{"formula": "CsCl-type ZnY", "xc": "DFT (LDA)", "V/N [A^3/atom]": 20.9, "experiment": "volume 22.90 Å³/atom (diffraction)"}